DFT results

Formula, Symmetry, Case, Functional, Remark, Result, observed
Ga3 Lu1 O6, "Pca21, No. 29", -, DFT-r2SCAN, -, density ρ 7.12 g/cm³; energy above the lowest-energy combination of other phases 40 meV per atom; cohesive energy per atom 5.50 eV/atom, -
Cu4 O6 Si1, "C222, No. 21", -, r2SCAN+U, -, largest atomic magnetic moment 0.67 μB; net magnetization 0.00 T; energy advantage of parallel spin alignment over the best alternative arrangement -24 meV per magnetic atom, -
Bi1 Cd1 Na1, "F-43m, No. 216", -, r2SCAN+rVV10, -, incompressibility 36 GPa, -
orthorhombic-I hafnium oxide, -, -, DFT-HSE06, -, HSE06 bulk modulus 241 GPa; shear modulus (HSE06) 126 GPa; HSE06 Young's modulus 321 GPa, "bulk modulus = 220 GPa (at room temperature, by x-ray diffraction under pressure); HfO2 (P21/c): shear modulus = 109.2 GPa (powder, sonic resonance at room temperature), Young's modulus = 283.6 GPa (powder, sonic resonance at room temperature)"
C1 V3 Zr3, "Fd-3m, No. 227", -, DFT-PBEsol, -, density ρ 6.59 g/cm³; energy above the lowest-energy combination of other phases 78 meV per atom; D(E_F) 1.00 per eV per atom, -
alpha-quartz silica, -, -, G0W0@r2SCAN, -, offset of the lowest direct bandgap above the fundamental bandgap in one-shot GW before excitonic corrections 0.31 eV, -
Al5 Be4 Ni3 O16(001) surface, "P-1, No. 2", -, DFT-r2SCAN, -, surface energy σ 1.84 J/m², -
Ba1 S5 Sr1 Y2, "Pbam, No. 55", -, DFT-r2SCAN, -, volume per atom 26.9 Å3/atom, -
N4 Sr2 Ti1 V1, "P4/nmm, No. 129", -, DFT-r2SCAN, -, net magnetic moment μ 0.00 μB/atom, -
Ba2 Cl4 K2 S1, "Cm, No. 8", -, DFT-r2SCAN, -, E_form -2.49 eV/atom, -
ordered Sn0.5Si0.5O2, "P21, No. 4", -, r2SCAN+rVV10, -, volume per atom 12.1 Å3/atom, -
Re3 W1(211) surface, "P42/mmc, No. 131", -, DFT-r2SCAN, -, E_vac − E_F 4.77 eV, -
C1 Fe1 Ho1, "P42/mmc, No. 131", -, DFT-r2SCAN, 4f moments left out, largest atomic magnetic moment 2.11 μB; net magnetization 0.00 T; unsigned degree of spin polarisation at E_F 0.00 %; energy advantage of parallel spin alignment over the best alternative arrangement -204 meV per magnetic atom, -
CuCoAsO5, P-1, -, r2SCAN+U+rVV10, -, E_form -1.17 eV/atom, -
Ge3 Ni1, "C2/m, No. 12", -, DFT-r2SCAN, -, net magnetic moment μ 0.00 μB/atom, -
Cu2 Fe1 Hf1, "R3m, No. 160", -, DFT-r2SCAN, -, E_form -0.11 eV/atom, -
ZnIn2SnSb4, P4/mmm, -, r2SCAN+rVV10, -, volume per atom 26.7 Å3/atom, -
Be2 C1 N2 O1, "Cmc21, No. 36", -, r2SCAN+rVV10, -, density ρ 3.24 g/cm³; energy above the lowest-energy combination of other phases 135 meV per atom; cohesive energy per atom 5.96 eV/atom, -
O7 Sc8, "P2/c, No. 13", -, DFT-r2SCAN, -, net magnetic moment μ 0.00 μB/atom, -
H2 Ni1 Pd5 Tl2, "P4/mmm, No. 123", "double counting: fixed, bands: r2scan, kelvin: 600", r2SCAN+DMFT at 600 K with a fixed double counting, -, magnetic-ion contribution to the states at the poorer edge of the DMFT gap (0 if there is no gap or a wide band sets it) 0.00 %, -
Nb1 P2 Se6, "P1, No. 1", -, r2SCAN+rVV10, -, largest atomic magnetic moment 0.62 μB; net magnetization 0.05 T; energy advantage of parallel spin alignment over the best alternative arrangement 2 meV per magnetic atom, -
La2 Ni1 O4, "P42/ncm, No. 138", -, r2SCAN+U, -, rigidity modulus 55 GPa; elastic modulus (E) 145 GPa, -
Mn4 Ta1 V1, "F-43m, No. 216", -, DFT-r2SCAN, -, density ρ 9.24 g/cm³; cohesive energy per atom 4.23 eV/atom; D(E_F) 0.66 per eV per atom, -
Al1 Hf1 O6 V1, "P21/m, No. 11", -, DFT-r2SCAN, -, density ρ 5.90 g/cm³; energy above the lowest-energy combination of other phases 81 meV per atom; cohesive energy per atom 6.61 eV/atom, -